{"formula": "cubic AlLaO3", "case": "(111) in-plane biaxial strain of +2%", "xc": "DFT (PBEsol)", "volume [Å³ per atom]": 11.1, "observed": "unstrained AlLaO3 (Pm-3m): volume = 11.11 Å³/atom (diffraction)"}